Formula, Symmetry, System, Theory, Computed band gap E_g [eV], observed
sodium lanthanum zirconium oxide (NaLaZr₂O₆), "I4̄2m, #121", -, HSE06@PBE, 5.66, -
BCT-ZnO, -, -, HSE06@PBE, 2.54, ZnO (phase not stated): band gap = 3.2 eV (probably optical gap)
Pt₃PdGeSi₃, "Pm, #6", +1% uniaxial strain along [010], DFT-PBEsol, 0.00, -
layered hexagonal AlN, "P6₃/mmc, #194", -, hybrid DFT (HSE06), 4.56, AlN (phase not stated): band gap = 6.0 eV (gate dielectric)
platinum sulfide (PtS₂), "P6₃mc, #186", -, DFT (LDA), 0.55, "PtS2 (P-3m1): band gap = 0.7 eV (powder, quoted from Hulliger)"
Ge₆SSe₂Te₃, "C2, #5", -, HSE06@PBE, 0.63, -
Ga2PAs, P3m1, +4.5% biaxial strain in the (0001) plane, HSE06@PBE, 0.91, "unstrained Ga2PAs (alloy, F-43m): band gap = 2.0 eV (300 K)"
ordered Ga₀.₈₇₅Al₀.₁₂₅P₀.₃₇₅As₀.₆₂₅, "Cm, #8", "+1.6% biaxial strain in the (001) plane, other dimensions held", PBE0@PBE, 2.16, -